[rev-vdW-DF2] PtMo2Se2Te4 (#187), under biaxial strain of -2% in the (0001) plane: mean atomic volume = 24.4 Å³ per atom
[PBEsol] Zr2CoZn (#123), using the Ti2CoZn cell parameters: mean density of states in a window of roughly ±0.2 eV centred on EF = 0.777 states/eV per atom, ⟨vF⟩ = 3.265 10⁵ m/s
[PBEsol] Be3Hg3SeTe5 (#156): lowest zone-centre optic mode frequency (negative when imaginary) = 14.70 1/cm
[PBEsol] TiWNiAl5 (P2), +1.5% uniaxial strain along [010]: mean atomic volume = 14.6 Å³ per atom
[HSE03] B1 InP, [110] axis strained uniaxially by +2.4%: calculated E_gap = 0.00 eV; vs observed: unstrained InP (phase not stated): band gap = 1.34 eV (direct, optical)
[PBEsol] Ni2GeSi (P4/nmm), +1.5% biaxial strain in the (001) plane: mean atomic volume = 12.3 Å³ per atom
[PBEsol] CoFe3N4 (Amm2): mean atomic volume = 9.2 Å³ per atom
[rVV10] CdAuF5 (#2): reciprocal of the direction-averaged inverse hole effective mass = 2.015 mₑ
[DD-RSH-CAM] layered perovskite K2SrTa2O7: calculated E_gap = 5.18 eV; vs observed: optical gap = 3.8 eV (roughly, at an unstated temperature, by diffuse reflectance, on a powder)
[r2SCAN] Cu4Hg2SiGeS8 (#38): formation energy per atom = -0.44 eV/atom
[PBEsol] CoNi4 (#166), [0001] axis strained uniaxially by +1.2%: mean atomic volume = 10.4 Å³ per atom
[vdW-DF2] PbCd2SSe2 (#44): formation energy per atom = -0.66 eV/atom